We ran DFT (PBE) on In4S3Se3 (R32) (under biaxial strain of -2.4% in the (10-10) plane) and found that its lattice constant c is 17.95 Å, its density is 5.417 g/cm³, its mean distance to the nearest neighbour is 2.630 Å, its shortest distance from Se to its first shell of neighbours is 2.656 Å, its longest distance from Se to its first shell of neighbours is 2.881 Å and its strain normal to the (10-10) plane is 2.744 %. We ran DFT-LDA on Ga2PAs (P3m1) and found that its hole mass (harmonic mean over directions) is 0.159 m_e. We ran DFT (PBE) on Pb6S5Se (P-3m1) (remark: doubtful) and found that its mean electron mass is 0.15 m_e. When CsCl-type HgMn (Pm-3m) (-0.5% uniaxial strain along [001]) is calculated with PET-OMat-S (machine-learned potential), the volume is 18.5 Å³/atom. Measurements on unstrained HgMn (Pm-3m) find a volume of 18.21 Å³/atom (diffraction). We ran RPBE on CsGaSeTe (Fmmm) and found that its hole mass (harmonic mean over directions) is 0.568 m_e. We ran r²SCAN+SOC on HfTa3Nb2N6 (P3m1) (fixed HfZr3Nb2N6 cell) and found that its density of states within about 0.4 eV of the Fermi level is 0.409 states/eV per atom. We ran DFT (PBE) on Hf2ZrGeO8 (Pmm2) and found that its volume is 11.2 Å³/atom. When YLuO3 (P3m1) (under biaxial strain of -1.5% in the (0001) plane) is calculated with DFT (PBEsol), the mean electron mass is 0.46 m_e.